Within GGA-PBEsol, GePt2SrZn(1 0 0) (I-4m2, #119) (d_slab = 8.7 Å) is found to have a calculated band-gap energy of 0.0 eV.
Ru5V3(1 0 0) (Pbam, #55) (d_slab = 13.0 Å) was studied in GGA-PBEsol, where its calculated band-gap energy equals 0.0 eV.
Within HSE06 hybrid DFT, Ir2Si2Sr(1 0 0) (P4/nmm, #129) (d_slab = 4.1 Å) is found to have a calculated band-gap energy of 0.0 eV.
A sheet of Cu2MoSe4 (I-42m) (2 layers) was studied in r2SCAN meta-GGA, where its calculated band-gap energy equals 1.1 eV.
Nb3Hg2 (I4/mmm) was studied in HISS, where its calculated band-gap energy equals 0.0 eV.
Within HSE06 hybrid DFT, C3GeSi4 (Pmc21, #26) is found to have a calculated band-gap energy of 1.3 eV.
Mg2Pd3Zn(1 1 0) (P4/mmm, #123) (d_slab = 8.4 Å) was studied in DFT-LDA, where its calculated band-gap energy equals 0.0 eV.
Within HSE06 hybrid DFT, a (001)-oriented film of Ag2Pd3Pt (around 8 Å in thickness, indices relative to the ordered structure's axes, outermost Ag exchanged for Cd) is found to have a calculated band-gap energy of 0.0 eV.
Within HSEsol, CoTi4Zn3 (P4/mmm, #123) is found to have a calculated band-gap energy of 0.0 eV.
RbSe (P-62m) was studied in PBE0, where its calculated band-gap energy equals 2.6 eV.
Within HSE06 hybrid DFT, the (10-11) surface of Mn3Fe (P63/mmc) (11.5 Å film) is found to have a calculated band-gap energy of 0.0 eV.
Within GGA-PBEsol, a (11-20)-oriented film of AuInSc (~9 Å thick) is found to have a calculated band-gap energy of 0.0 eV.
A (10-10) film of BaCu2Al (about 7 Å thick (on the ordered crystal's own axes), with Au for the outermost Cu) was studied in DFT-LDA, where its calculated band-gap energy equals 0.0 eV.
Nb4Ru(1 0 0) (C2/m, #12) (d_slab = 12.9 Å) was studied in HSE03+SOC, where its calculated band-gap energy equals 0.0 eV.
The (11-20) surface of Cd3ZnS3Te (P3m1) (8.3 Å film) was studied in HISS, where its calculated band-gap energy equals 2.7 eV.
Within HSE06 hybrid DFT, CoIr2Ti4(10-11) (R-3m, #166) (d_slab = 10.9 Å) is found to have a calculated band-gap energy of 0.0 eV.
Mn3Sn(10-10) (P63/mmc, #194) (d_slab = 9.3 Å) was studied in HSE06 hybrid DFT, where its calculated band-gap energy equals 0.0 eV.
B2Mo2V(1 0 1) (P4/mbm, #127) (d_slab = 6.9 Å) was studied in HSE06 hybrid DFT, where its calculated band-gap energy equals 0.0 eV.
Within HSE06 hybrid DFT, CNNaS (Pnma, #62) is found to have a calculated band-gap energy of 5.4 eV.
chalcopyrite silver aluminium selenide was studied in HSE06 hybrid DFT, where its calculated band-gap energy equals 2.3 eV. Experiment gives it a band gap of 2.55 eV.
H2HfSe (R3m, #160) was studied in AM05, where its calculated band-gap energy equals 0.3 eV.
Al3NbRu6Ti2 (P-3m1, #164) was studied in optB86b-vdW, where its calculated band-gap energy equals 0.0 eV.
BMo4Si (P4/mcc, #124) was studied in HSE12s, where its calculated band-gap energy equals 0.0 eV.
The (11-20) surface of MgPbSnSe3 (P3m1) (10.3 Å film) was studied in HSE06 hybrid DFT, where its calculated band-gap energy equals 1.2 eV.